First-principles data

beta-lead dioxide (type: fluorite) was studied in the RPA on a second structure type (on r2SCAN's orbitals), where its RPA relative energy of the fluorite structure equals 102 meV per atom and its unsigned energy difference from the fluorite-type structure in the random-phase approximation equals 102 meV per atom.
Within the learned potential PET-MAD, at its own relaxed structure and not DFT's, B4Sb5Zn3 (No. 1) is found to have an equilibrium volume predicted by a machine-learned interatomic potential of 19.68 A^3/atom, a MLIP formation energy (MLIP-relaxed structures) of 0.051 eV atom⁻¹ and a MLIP energy above competing phases (MLIP-relaxed structures) of 114 meV per atom.
Within r2SCAN+rVV10, Cu3S3V (No. 2) is found to have a volume of 15.8 A^3/atom.
B7Cl6CoMnMo4N7NiS6Se2 (No. 143) was studied in r2SCAN+rVV10, where its enthalpy of formation equals -1.18 eV atom⁻¹.
O2SrY (No. 10) was studied in DFT (r2SCAN), where its volume equals 18.4 A^3/atom.
Au2O5Pt2Zr (No. 31) was studied in DFT (r2SCAN), where its volume equals 13.3 A^3/atom.
Within r2SCAN+rVV10, CuTi2SbO6 (P1) is found to have an enthalpy of formation of -2.44 eV atom⁻¹.
Experiment gives TiO2 (P42/mnm) a volume of 10.40 Å³/atom (diffraction). Within r2SCAN+U, titanium dioxide (No. 162) (spin polarization neglected) is found to have a volume of 10.2 A^3/atom.
Within DFT (r2SCAN), Ba2CrN4Sc (No. 2) (remark: the magnetic order is undecided) is found to have a magnetization M of 0.06 Bohr magnetons per atom.
Within DFT (r2SCAN), Ba3CS (No. 12) is found to have a ρ of 4.02 g/cm^3, an energy above the convex hull of competing phases of 133 meV per atom, a cohesive energy of 4.22 eV atom⁻¹ and a N(E_F) of 0.38 per eV per atom.
AgAl3O5 (No. 2) was studied in DFT (r2SCAN), where its magnetization M equals 0.00 Bohr magnetons per atom.
FeNi3As8 (P2/m) was studied in DFT (r2SCAN), where its ρ equals 7.13 g/cm^3, its energy above the convex hull of competing phases equals 10 meV per atom, its cohesive energy equals 3.70 eV atom⁻¹ and its N(E_F) equals 0.18 per eV per atom.
Sr2Sn (Pnma) (temperature: 300, carriers: electrons, doping: 19) was studied in DFT (r2SCAN), where its calculated band gap including spin-orbit coupling equals 0.50 eV.
Within r2SCAN+U, MnO5V2 (No. 15) is found to have a B_0 of 124 GPa.
Within r2SCAN+rVV10, Cr2MgTe5Zr (No. 187) (remark: the magnetic order is undecided) is found to have a maximum magnetic moment on an individual atom of 3.46 Bohr magnetons, a μ_0M of 0.00 T, an absolute DOS spin polarization at E_F of 0.00 % and an energetic preference for ferromagnetism over the lowest-lying alternative ordering of -3 meV per magnetic atom.
Within r2SCAN+rVV10, AlAs3V2 (No. 38) is found to have an enthalpy of formation of -0.52 eV atom⁻¹.
Within DFT (r2SCAN), the (10-11) surface of BaPd6TiSe2S6 (R-3) is found to have an E_vac − E_F of 2.96 eV.
AlB3Ga2 (No. 12) was studied in DFT (r2SCAN), where its calculated electronic band gap equals 0.00 eV.
Experiment gives CoMnO3 (R-3) a saturation moment per atom of 0.144 μB (ilmenite, extrapolated to 0 K and infinite field). CoMnO3 (R-3) was studied in r2SCAN+U, where its magnetization M equals 0.00 Bohr magnetons per atom.
Within DFT (r2SCAN), GaIrMn4Pt2 (No. 119) is found to have an enthalpy of formation of -0.49 eV atom⁻¹.
Within DFT (r2SCAN), dimolybdenum phosphide (No. 225) is found to have a magnetization M of 0.00 Bohr magnetons per atom.
Within r2SCAN+rVV10, the (0001) face of Bi3Co (No. 155) is found to have a surface energy of 0.29 J/m2.
Within DD-RSH-CAM with spin-orbit coupling, rubidium tetrafluoroborate (No. 62) is found to have a calculated energy by which the lowest direct gap exceeds the band gap with the DD-RSH-CAM functional of 0.03 eV.
Within r2SCAN+rVV10, MoS6V2 (No. 12) is found to have a magnetization M of 0.00 Bohr magnetons per atom.